DFT results

r2SCAN predicts that AlRhO<sub>3</sub> (R3c) has a calculated least direct gap of 2.20 eV.
HSE06 gives SrGa<sub>2</sub>Te<sub>4</sub> (P4/nbm) a calculated least direct gap of 0.92 eV. Experiment gives SrGa2Te4 (I4/mcm) a band gap of 0.93 eV (powder, 295 K, diffuse reflectance).
HSE06 predicts that K6LiMg4AlSb2As4 (C222) has a calculated least direct gap of 1.82 eV and a calculated band gap with spin-orbit coupling of 1.67 eV.
HSE06 predicts that CuBS<sub>2</sub> (Pca2<sub>1</sub>) has a calculated least direct gap of 3.09 eV. Measurements on CuBS2 (I-42d) find an optical gap of 3.61 eV (at an unstated temperature, by diffuse reflectance, on a powder).